DFT (r2SCAN) predicts that Na2Ti6O13 in C2/m has a V/N of 12.2 Å³/atom. Experiment gives Na2Ti6O13 (C2/m) a volume of 12.20 Å³/atom (diffraction).
DFT-PBE predicts that PrSb₂O₄I in P4/mmm has a V/N of 18.7 Å³/atom.
r2SCAN+rVV10 predicts that AlPbF₇ in Cmme has a V/N of 11.6 Å³/atom.
DFT-PBE predicts that CuAgO₂ in C2/m has a V/N of 13.4 Å³/atom. When CuAgO2 (R-3m) is measured, the volume is 12.39 Å³/atom (diffraction).
DFT (r2SCAN) predicts that AlIn₂HTe₃S in Cm has a V/N of 32.7 Å³/atom.
DFT (r2SCAN) predicts that ZnAu₅Pm in I4̄m2 has a V/N of 19.1 Å³/atom.
DFT (r2SCAN) gives Re₃Ta in Fm3̄m a V/N of 15.5 Å³/atom.
DFT (r2SCAN) gives Fe₄K₂O₇ in P3̄1m a V/N of 12.3 Å³/atom.
DFT (r2SCAN) gives rock-salt silver chloride a V/N of 21.3 Å³/atom. Experiment gives it a volume of 21.33 Å³/atom (diffraction).
DFT (r2SCAN) predicts that Sn(SeO3)2 in P21/c has a V/N of 15.0 Å³/atom.
DFT (r2SCAN) gives Cs5AuSn4 in I-4 (no spin) a V/N of 49.4 Å³/atom.
DFT-PBE gives Sn₃La₅ in I4/mcm a V/N of 33.1 Å³/atom.
DFT (r2SCAN) gives strontium iron niobate in Fm3̄m a V/N of 12.6 Å³/atom.
DFT-PBE predicts that CmB₆ in Pm3̄m has a V/N of 9.9 Å³/atom.
DFT (r2SCAN) predicts that TlK in P6̄ has a V/N of 42.3 Å³/atom.
r2SCAN+rVV10 predicts that Cs3Na2Au3S4 in P2/m has a V/N of 31.1 Å³/atom.